{"formula": "Bi2Se3", "sg": "Fd-3m", "xc": "r2SCAN+rVV10", "bulk elastic modulus [GPa]": 9, "measured": "Bi2Se3 (rhombohedral tetradymite, R-3m): bulk modulus 53 GPa (300 K, high-pressure powder XRD)"}